Calculated properties

crystal	space group	system	functional	remark	result	observed
Al2AsInP2	No. 156	-	PET-OMAD-S (machine-learned potential)	-	shear modulus (Hill average) 33.76 GPa; Young's modulus (Hill average) 87.50 GPa; elastic constant C11 120.8 GPa; elastic constant C12 49.30 GPa; elastic constant C13 40.94 GPa; elastic constant C33 139.7 GPa	-
CdSSeZn	No. 156	-	r²SCAN	-	calculated band gap 1.2 eV	Cd0.5Zn0.5S0.5Se0.5 (wurtzite, P63mc): band gap 2.43 eV (film, 300 K, optical transmission)
CNTiV	No. 156	-	MACE-MPA-0 (machine-learned potential)	-	volume 9 Å³/atom	-
rocksalt PbTe	No. 225	-	GGA-PBEsol	-	shear modulus (Hill average) 27.32 GPa; Young's modulus (Hill average) 68.24 GPa; elastic constant C11 126.3 GPa; elastic constant C12 4.74 GPa; elastic constant C44 14.92 GPa; Poisson's ratio (Hill average) 0.249	shear modulus 22 GPa (cubic, polycrystal, 293 K, isotropic average from single-crystal data), Young's modulus 56 GPa (cubic, polycrystal, 293 K, isotropic average from single-crystal data), C11 107.2 GPa (single crystal, 298 K, adiabatic), C12 7.7 GPa (altaite, 298 K), C44 13.4 GPa (300 K), Poisson's ratio 0.26
Al2MgO4 spinel	No. 227	-4.5% (001) biaxial strain	TPSS	-	calculated band gap 5.6 eV	-
C4Nb2TaW	No. 123	-	MACE-MPA-0 (machine-learned potential)	-	elastic constant C44 142.4 GPa; Poisson's ratio (Hill average) 0.294; longitudinal speed of sound in a polycrystal 7.354 km/s; transverse speed of sound in a polycrystal 3.975 km/s; elastic Debye temperature 591.8 K	-
K4HCl3	Pm-3m	-	GGA-PBEsol	-	volume 29 Å³/atom	-
reidite (O4SiZr)	No. 88	-	HSE06@PBE	-	calculated band gap 6.4 eV	O4SiZr (I41/amd): band gap 7.1 eV (estimate from synchrotron-excited luminescence spectra)
B2 TiRu	Pm-3m	-	GGA-PBEsol	-	bulk modulus 235 GPa	-
BInPSb	No. 160	-1.5% (0001) biaxial strain	GGA-PBEsol	-	calculated smallest direct gap 0.794 eV	-
Ag	-	at a pressure of 15 GPa	PBE+D3(BJ)	-	density of states within about 0.2 eV of the Fermi level 0.246 states/eV per atom; mean Fermi velocity 14.71 10⁵ m/s; Drude plasma energy (mean over directions) 9.604 eV; resistivity times mean free path, ρλ (mean over directions) 7.923 10⁻¹⁶ Ω m²	Ag (Fm-3m) at ambient pressure: plasma energy 9.17 eV (Drude fit to measured dielectric function)
beta-BeO	-	-	PBE+D3(BJ)	-	formation energy -2.8 eV/atom	BeO (P63mc): formation enthalpy -609.4 kJ/mol (298 K)
rocksalt CTa	No. 225	-	GGA-PBEsol	-	density 14.61 g/cm³; mean distance to the nearest neighbour 2.222 Å; lattice constant a 4.444 Å; mean distance from the Ta site to its 6 nearest neighbours 2.222 Å	density 14.5 g/cm³ (fcc), a = 4.456 Å
ScOs2	P63/mmc	-	GGA-PBEsol	-	elastic constant C33 323.6 GPa; elastic constant C44 68.59 GPa; Poisson's ratio (Hill average) 0.378; longitudinal speed of sound in a polycrystal 4.920 km/s; transverse speed of sound in a polycrystal 2.177 km/s; elastic Debye temperature 288.6 K	Debye temperature 319 K (hexagonal Laves C14, MgZn2-type, calorimetric, low-temperature heat capacity)
BaBe2N2	No. 140	cell parameters taken from SrBe2N2	HSE06@PBE	-	calculated smallest direct gap 2.721 eV	-
C2WZr	No. 187	-	GGA-PBEsol	-	density of states within about 0.2 eV of the Fermi level 0.180 states/eV per atom; mean Fermi velocity 5.017 10⁵ m/s; shear modulus (Hill average) 157.8 GPa; Young's modulus (Hill average) 404.3 GPa; elastic constant C11 550.4 GPa; elastic constant C12 194.4 GPa	-
Ti2AlC MAX phase	P63/mmc	on the lattice of Ti2GaC	GGA-PBEsol	-	mean distance to the nearest neighbour 2.268 Å; mean distance from the Al site to its 12 nearest neighbours 2.931 Å	-
vacancy-ordered double perovskite Cl6Cs2Pt	No. 225	-	PET-MAD-S 1.6 (machine-learned potential)	-	volume 31 Å³/atom	volume 29.35 Å³/atom (diffraction)
AlRu2Si	No. 123	-	optB88-vdW	doubtful: it includes the strain energy of another functional's geometry	energy of mixing from RuAl and RuSi in the Pm-3m structure -55.58 meV/atom	-
CdCl4K2	No. 139	-	vdW-DF2	-	calculated band gap 2.8 eV	-
Ca2IP	No. 166	-	PET-OMat-S (machine-learned potential)	-	volume 30 Å³/atom	volume 29.75 Å³/atom (diffraction)
zinc-blende GaSb	F-43m	-3.6% biaxial strain in the (001) plane	r²SCAN	-	volume 28 Å³/atom	-
scheelite-type MoO4Pb	-	cell parameters taken from BaMoO4	GGA-PBEsol	-	mean distance to the nearest neighbour 1.943 Å; mean distance from the Pb site to its 8 nearest neighbours 2.726 Å	-
MgSe2Zn	No. 166	strained +2.25% in shear between [11-20] and [0001]	GGA-PBEsol	doubtful: the gap is so narrow that the bands may be inverted	hole mass (harmonic mean over directions) 0.533 m_e	-